DFT results

NaPbMnCl6 (space group C2) by HSE => max abs(m) in Mn atomic spheres 3.78 μ_B
KCdSbTe3 (space group P21/m), 121Sb Mössbauer spectrum by r2SCAN+rVV10 => Sb Mössbauer shift δ (w.r.t. InSb) -6.69 mm/s, Sb quadrupole coupling constant 3.52 mm/s, EFG tensor eigenvalue Vzz for Sb -8.02 ×10²¹ V/m², asymmetry parameter of the electric field gradient at Sb 0.06
Ag2CuIn (space group I-4m2) by r²SCAN => L* (CIELAB colour) 85, CIELAB red-green coordinate a* 3, CIELAB b* 5, C*ab 6
ScMgBi2 (space group R3m) by r2SCAN+rVV10 => real relative permittivity (n² − k²) at 633 nm 6.8, ε2 at 633 nm 18
SrCeS3 (space group Pnma) by r2SCAN shifted to the HSE06 gap => a-axis refractive index at 589 nm 3.61, index of refraction along b at a wavelength of 589 nm 3.31, nc(589 nm) 3.48
Cu8Al2Si (space group C2/m) by r²SCAN => modulus of elasticity in shear 50.9 GPa, Young's modulus (Y) 137 GPa, Poisson's ratio (μ) 0.35, density 7.43 g cm⁻³, hydrostatic bulk modulus 153 GPa, universal anisotropy index A^U 4.7
CaCuSn2 (space group Immm) by r²SCAN => formation energy per atom -0.38 eV per atom
C3H10Cl2N2O4 (space group P-1) by r2SCAN+rVV10 => energy separation between the two highest valence bands 0.01 eV
MgTe3O8 (space group C2/c) by r²SCAN => me* (11° from a*) 0.35 m_0, me* at 11° from c 0.66 m_0, conduction-band effective mass along b 0.84 m_0
Y2PdGa10 (space group I4/mmm) by r²SCAN => PDOS(EF) of yttrium 4d orbitals per eV per atom of Y 0.29, PDOS(EF) of palladium 4d orbitals per eV per atom of Pd 0.088, PDOS(EF) of gallium 4s orbitals per eV per atom of Ga 0.062, PDOS(EF) of gallium 4p orbitals per eV per atom of Ga 0.14
C4H10N2O10Zn (space group C2/c) by r2SCAN+rVV10 => mean atomic volume 8.7 A^3/atom [measured: volume = 8.90 Å³/atom (293 K, diffraction)]
Ba3Ga2Si4 (space group C2/m) by r²SCAN => PDOS(EF) of barium 5d orbitals per eV per atom of Ba 0.58, PDOS(EF) of gallium 4s orbitals per eV per atom of Ga 0.022, PDOS(EF) of gallium 4p orbitals per eV per atom of Ga 0.27, PDOS(EF) of silicon 3p orbitals per eV per atom of Si 0.17